- cubic Na4Zr3O8 in P4132: r2SCAN cell volume per atom 13.4 Å³/atom
- hexagonal YNbN2 in P63/mmc: HSEsol cell volume per atom 11.8 Å³/atom
- triclinic Bi2O(SeO3)(SeO4) in P-1: HSE06+D3 cell volume per atom 14.4 Å³/atom
- triclinic Ti30WMo6N39 in P1: r2SCAN cell volume per atom 9.7 Å³/atom
- GdAl23ZrSi5O48 in Pm: r2SCAN cell volume per atom 9.8 Å³/atom
- AgBiS2 in Pnma: r2SCAN+rVV10 cell volume per atom 24.6 Å³/atom [lab value: AgBiS2 (P-3m1): volume = 22.79 Å³/atom (diffraction)]
- La3CdAlS7 in P63: r2SCAN cell volume per atom 23.6 Å³/atom
- Cu11Mg4Sn4SbPo4Te16 in I-42m: r2SCAN+rVV10 cell volume per atom 29.7 Å³/atom
- hexagonal LuAl26B54 in P6/mmm: r2SCAN cell volume per atom 8.6 Å³/atom
- CsHS4 in P1: r2SCAN+rVV10 cell volume per atom 25.7 Å³/atom
- trigonal SrTa2O6 in P-31m: r2SCAN cell volume per atom 14.4 Å³/atom [lab value: SrTa2O6 (Pnma): volume = 13.12 Å³/atom (diffraction)]
- W2C in Pnnm: r2SCAN cell volume per atom 12.4 Å³/atom
- Sb8Te3 in R-3m: r2SCAN+D4 cell volume per atom 31.8 Å³/atom
- tetragonal Ga5B3P8 in P-4: r2SCAN+rVV10 cell volume per atom 16.5 Å³/atom
- monoclinic MgMo3B8 in C2/m: r2SCAN cell volume per atom 8.8 Å³/atom
- tetragonal W4ReSi10 in I4/mmm: r2SCAN cell volume per atom 13.3 Å³/atom
- BaLu2Te4 in Pnma: r2SCAN+rVV10 cell volume per atom 33.9 Å³/atom [lab value: volume = 33.78 Å³/atom (293 K, diffraction)]
- monoclinic Cr8PaSn8As7O48 in C2: r2SCAN+U cell volume per atom 10.6 Å³/atom
- Th3Bi in P4/nmm: r2SCAN cell volume per atom 33.3 Å³/atom
- GeSi2O6 in C2/c: HSE06 cell volume per atom 10.9 Å³/atom
- trigonal Tl2Sc4Zr6N9 in P-3m1: r2SCAN cell volume per atom 13.5 Å³/atom
- monoclinic Pd4Ga3Sn in P21: PBEsol cell volume per atom 15.5 Å³/atom
- rhombohedral SiTe2 in R3: r2SCAN+rVV10 cell volume per atom 36.6 Å³/atom
- rhombohedral Sc8Hf6N9 in R3m: r2SCAN cell volume per atom 13.9 Å³/atom
- cubic Sc2Hf6N7 in Fm-3m: LDA cell volume per atom 11.8 Å³/atom
- orthorhombic YZr2N in Cmmm: r2SCAN cell volume per atom 19.9 Å³/atom
- orthorhombic CuSiAsS in Pmn21: HSE06 cell volume per atom 19.3 Å³/atom
- trigonal LiCaYMg3N4 in P3m1: r2SCAN+rVV10 cell volume per atom 12.5 Å³/atom
- trigonal Cu2S3 in P-3m1: r2SCAN cell volume per atom 16.4 Å³/atom
- rhombohedral Li2Ba3 in R-3: r2SCAN cell volume per atom 50.5 Å³/atom
- rhombohedral Ti8C2N3 in R-3m: r2SCAN cell volume per atom 11.8 Å³/atom
- monoclinic Lu3InCr6O24 in C2: r2SCAN cell volume per atom 13.3 Å³/atom